Cd4Mg2Zn2Se3Te5 in Pm by PET-OMat-S (machine-learned potential) → Voigt–Reuss–Hill shear modulus 15.38 GPa, modulus of elasticity (Hill average) 40.78 GPa, max. Γ phonon freq. (computed cell) 272.7 cm^-1, ΔE$_{mix}$ vs. Pm Cd$_{4}$Zn$_{4}$Se$_{3}$Te$_{5}$ and Pm Cd$_{4}$Mg$_{4}$Se$_{3}$Te$_{5}$ 13.23 meV/atom, ν$_{VRH}$ 0.326, longitudinal wave velocity of the polycrystalline aggregate 3.469 km/s
HfTi$_{4}$N$_{5}$ in R$\bar{3}$m by PET-OMAD-S (machine-learned potential) → Voigt–Reuss–Hill shear modulus 158.4 GPa, modulus of elasticity (Hill average) 395.8 GPa, single-crystal elastic constant C11 456.3 GPa, single-crystal elastic constant C12 133.9 GPa, single-crystal elastic constant C13 190.1 GPa, single-crystal elastic constant C33 426.8 GPa; vs experiment: Ti0.8Hf0.2N (alloy, Fm-3m): Young's modulus = 447 GPa (film, Berkovich nanoindentation)
CdHg$_{2}$Zn$_{5}$S$_{8}$ in Pm by Stillinger-Weber (force field) → Voigt–Reuss–Hill shear modulus 30.84 GPa, modulus of elasticity (Hill average) 82.53 GPa, max. Γ phonon freq. (computed cell) 462.3 cm^-1, ΔE$_{mix}$ vs. Pm Hg$_{3}$Zn$_{5}$S$_{8}$ and Pm Cd$_{3}$Zn$_{5}$S$_{8}$ 0.138 meV/atom, ν$_{VRH}$ 0.338, longitudinal wave velocity of the polycrystalline aggregate 4.899 km/s
Zn$_{2}$ScInAl$_{2}$O$_{8}$ in C2/m by MACE-MPA-0+D3(BJ) (machine-learned potential) → Voigt–Reuss–Hill shear modulus 76.31 GPa, modulus of elasticity (Hill average) 199.5 GPa, max. Γ phonon freq. (computed cell) 653.6 cm^-1, ΔE$_{mix}$ vs. Imma ZnScAlO$_{4}$ and Imma ZnInAlO$_{4}$ 9.276 meV/atom, ν$_{VRH}$ 0.307, longitudinal wave velocity of the polycrystalline aggregate 7.362 km/s
Si$_{2}$SnC in P31m by GGA-PBEsol → Voigt–Reuss–Hill shear modulus 69.21 GPa, modulus of elasticity (Hill average) 171.8 GPa, single-crystal elastic constant C11 211.3 GPa, single-crystal elastic constant C12 65.72 GPa, single-crystal elastic constant C13 52.75 GPa, single-crystal elastic constant C33 231.1 GPa
ScInAlN$_{3}$ in Cc by PET-OMAD-S (machine-learned potential) → Voigt–Reuss–Hill shear modulus 61.54 GPa, modulus of elasticity (Hill average) 162.9 GPa
Na$_{4}$BaSrCd$_{2}$Sb$_{4}$ in Pm by SevenNet-l3i5 (machine-learned potential) → Voigt–Reuss–Hill shear modulus 6.50 GPa, modulus of elasticity (Hill average) 17.97 GPa, max. Γ phonon freq. (computed cell) 169.8 cm^-1, ΔE$_{mix}$ vs. Pmc21 Na$_{2}$SrCdSb$_{2}$ and Pmc21 Na$_{2}$BaCdSb$_{2}$ 1.364 meV/atom, ν$_{VRH}$ 0.383, longitudinal wave velocity of the polycrystalline aggregate 2.733 km/s
Ru$_{2}$CoNi in Pmmm by SevenNet-l3i5 (machine-learned potential) → Voigt–Reuss–Hill shear modulus 89.69 GPa, modulus of elasticity (Hill average) 240.0 GPa, ν$_{VRH}$ 0.338, longitudinal wave velocity of the polycrystalline aggregate 5.821 km/s, S-wave velocity of the polycrystalline material 2.881 km/s, θ$_{D}$^el 417.3 K
chalcopyrite AgInSe2 in I-42d by GGA-PBE → Voigt–Reuss–Hill shear modulus 14.02 GPa, modulus of elasticity (Hill average) 38.08 GPa, single-crystal elastic constant C11 55.97 GPa, single-crystal elastic constant C12 39.12 GPa, single-crystal elastic constant C13 39.26 GPa, single-crystal elastic constant C33 54.99 GPa
Co3Ni2Cu3Al8 in Pmm2 by MACE-MPA-0 (machine-learned potential) → Voigt–Reuss–Hill shear modulus 69.48 GPa, modulus of elasticity (Hill average) 182.2 GPa, max. Γ phonon freq. (computed cell) 356.0 cm^-1, ν$_{VRH}$ 0.311, longitudinal wave velocity of the polycrystalline aggregate 6.522 km/s, S-wave velocity of the polycrystalline material 3.415 km/s
ZnSiBi$_{2}$ in R3m by PET-MAD-S 1.6 (machine-learned potential) → Voigt–Reuss–Hill shear modulus 19.71 GPa, modulus of elasticity (Hill average) 51.17 GPa, single-crystal elastic constant C11 74.98 GPa, single-crystal elastic constant C12 36.41 GPa, single-crystal elastic constant C13 22.33 GPa, single-crystal elastic constant C33 70.45 GPa
Zn2Cd3S4Te in I-4m2 by Stillinger-Weber (force field) → Voigt–Reuss–Hill shear modulus 27.86 GPa, modulus of elasticity (Hill average) 73.67 GPa, single-crystal elastic constant C11 125.1 GPa, single-crystal elastic constant C12 41.53 GPa, single-crystal elastic constant C13 50.43 GPa, single-crystal elastic constant C33 91.21 GPa